{"formula": "WC-type NbN", "sg": "P-6m2", "case": "Pt substituting for Nb, 1 in 18", "xc": "r2SCAN+SOC", "DOS near EF (about ±0.4 eV) [states/eV per atom]": 0.129}
{"formula": "Sr2CoTcO6", "sg": "I4/m", "case": "(100) surface, 8.2 Å film", "xc": "DFT-PBEsol", "remark": "not the ground state", "net magnetic moment μ [μB per atom]": 0.20}
{"formula": "tetragonal Zr2Ir6B", "sg": "P4/mmm", "case": "W-for-Zr substitution, 1 in 8", "xc": "r2SCAN+SOC", "DOS near EF (about ±0.4 eV) [states/eV per atom]": 0.394}
{"formula": "monoclinic NaMnGe2O6", "sg": "C2/c", "xc": "HISS", "calculated largest spacing between adjacent energy levels near the Fermi level [eV]": 3.847, "calculated E_gap (HOMO-LUMO) [eV]": 3.847, "maximum atom-resolved spin moment [Bohr magnetons]": 3.511, "experimental value": "ordered moment = 1.92 μB (for Mn, 3 K, neutron powder diffraction)"}